crystal & space group & case & theory & remark & result & experiment \\
\hline
InSbSeTe₂ & - & isolated sheet & PBEsol & doubtful & E_vac − E_CBM 4.87 eV & - \\
cubic BaSrHfSnO₆ & F4̄3m, No. 216 & +0.75% uniaxial deformation along [110] & HSE06@PBE & - & computed direct band gap 5.874 eV & - \\
trigonal SiSSe & P3m1, No. 156 & - & optB88-vdW & - & volume per atom 20.4 Å3/atom & - \\
tetragonal SnGeSi₁₄ & P4̄2m, No. 111 & - & GLLB-SC & - & conduction-band effective mass 0.27 mₑ & - \\
InGaSe₂ & - & isolated sheet & PBE & - & cell parameter a 3.939 Å; average distance from each atom to its closest neighbor 2.592 Å; out-of-plane distance between the outermost atoms 5.125 Å; distance from gallium to the closest atom in its first coordination shell 2.541 Å; maximum first-shell Ga–neighbour separation r_max 2.644 Å & - \\
rhombohedral gallium(III) phosphide & R3̄m, No. 166 & - & PBEsol & - & lowest ω_opt(Γ) (< 0 if imaginary) 75.16 1/cm & - \\
cubic AlCu & Pm3̄m, No. 221 & P = 8 GPa & r²SCAN & - & volume per atom 12.2 Å3/atom & AlCu (C2/m) at ambient pressure: volume 14.03 Å³/atom (diffraction) \\
trigonal vanadium disulfide & P3̄m1, No. 164 & - & PBEsol & - & DOS(E_F) 0.674 states/eV per atom; ⟨v_F⟩ 3.619 10⁵ m/s & - \\
cubic Hg₃Zn & Fm3̄m, No. 225 & - & PBEsol & - & theoretical density 12.82 g/cm³; average distance from each atom to its closest neighbor 3.039 Å; cell parameter a 7.019 Å; shortest distance between mercury and a neighbouring atom 3.039 Å & - \\
hexagonal silver(I) chloride & P6₃mc, No. 186 & - & GW (G0W0 from PBE) & - & computed E_gap 2.60 eV & AgCl (Fm-3m): band gap 3.2 eV (298 K) \\
tetragonal sodium tetrathiostannate & P4̄2₁c, No. 114 & -2% uniaxial deformation along [110] & HSE06@PBE & - & computed direct band gap 3.034 eV & - \\
tetragonal barium tritelluride & P4̄2₁m, No. 113 & -1.2% uniaxial deformation along [100] & PET-OMat-S (machine-learned potential) & - & E_strain 0.311 meV atom⁻¹; uniaxial stress (+ tensile, − compressive) -0.242 GPa & - \\
tetragonal Ta₃Mo₃N₄ & P4mm, No. 99 & +0.5% uniaxial deformation along [110] & PBE & - & volume per atom 11.8 Å3/atom & - \\
monoclinic GaTaAs₂I₂ & Pm, No. 6 & P = 1 GPa & PBE+D3(BJ) & - & volume per atom 24.9 Å3/atom & - \\
tetragonal RuIr & P4/mmm, No. 123 & +2.25% isotropic strain within the (001) plane & PBEsol & - & volume per atom 14.1 Å3/atom & - \\
AgBiSbI & R3m & - & LDA & - & B_0 41 GPa & - \\